Calculated properties

When epsilon-indium(II) selenide [P-6m2, No. 187] (-2.4% biaxial strain in the (0001) plane) is calculated with GW (G0W0 from PBE), the calculated E_gap is 1.35 eV. Experiment gives unstrained InSe (P-6m2) a band gap of 1.31 eV (4 K, near-band-edge photoluminescence peak).